Simulation summary

## rhombohedral La2ScFeO6 (space group R-3, no. 148)
PBEsol results
largest spin moment on one atom: 0.920 μB

## hexagonal Co4PtGe (space group P-6m2, no. 187)
PBEsol results
net moment: 0.89 μB per atom

## Ge4Si (space group Imma), -1% biaxial strain in the (010) plane
GFN1-xTB (tight binding) results
remark: doubtful: the gap is so narrow that the bands may be crossed or inverted
calculated smallest direct gap: 0.053 eV
observed: Si0.2Ge0.8 (hexagonal (lonsdaleite, 2H) random alloy, P63/mmc): band gap 0.57 eV (nanostructure, 4 K, photoluminescence)

## orthorhombic Ag3Cd3Sn2 (space group Pmm2, no. 25)
r2SCAN+rVV10 results
density of states within about 0.2 eV of the Fermi level: 0.293 states/eV per atom

## ZrGe (space group Cmcm)
PBE results
density: 7.197 g/cm³
mean distance to the nearest neighbour: 2.695 Å
lattice constant a: 3.825 Å
lattice constant b: 10.17 Å
lattice constant c: 3.888 Å
mean distance from the Zr site to its 7 nearest neighbours: 2.845 Å

## orthorhombic Ta2NiS5 (space group Cmcm, no. 63), biaxially strained by -0.5% in the (010) plane
LDA results
energy relative to the unstrained cell: 0.557 meV/atom
mean in-plane stress, positive in tension: -0.995 GPa

## WMo2ReS8 (space group P3m1), +1% biaxial strain in the (0001) plane
PBE+D3(BJ) results
net moment: 0.04 μB per atom

## orthorhombic InCuO (space group Aem2, no. 39), -1% axial strain in the [100] direction
r²SCAN results
density of states within about 0.4 eV of the Fermi level: 0.161 states/eV per atom

## orthorhombic YGaN2 (space group Pmc2_1, no. 26)
PBEsol results
remark: without LO-TO splitting
top optical phonon: 668 cm⁻¹

## InGaAlSb3 (space group P3m1)
r²SCAN results
density: 5.123 g/cm³
mean distance to the nearest neighbour: 2.692 Å
lattice constant a: 4.446 Å
lattice constant c: 10.92 Å
mean distance from the Sb site to its 4 nearest neighbours: 2.726 Å

## cubic TaFe3 (space group Fm-3m, no. 225)
MACE-MPA-0 (machine-learned potential) results
longitudinal speed of sound in a polycrystal: 5.177 km/s
transverse speed of sound in a polycrystal: 2.612 km/s
elastic Debye temperature: 370.9 K

## Au6GaAlF12 (space group R-3m)
PET-MAD-S 1.6 (machine-learned potential) results
volume: 14.0 Å³ per atom

## Co3GaN (space group Pm-3m)
PET-OMat-S (machine-learned potential) results
longitudinal speed of sound in a polycrystal: 6.038 km/s
transverse speed of sound in a polycrystal: 3.200 km/s
elastic Debye temperature: 485.6 K

## hexagonal ScCo6Ge6 (space group P6/mmm, no. 191)
PBEsol results
energy of formation: -0.35 eV per atom

## rhombohedral Ba2BiTaO6 (space group R-3, no. 148), biaxially strained by +1% in the (0001) plane
PBEsol results
energy relative to the unstrained cell: 2.100 meV/atom
mean in-plane stress, positive in tension: 2.318 GPa

## L12 Ni3Fe (space group Pm-3m)
r2SCAN+rVV10 results
net moment: 1.32 μB per atom
observed: saturation moment per atom 1.2 μB (Cu3Au type, 0 K, ordered state)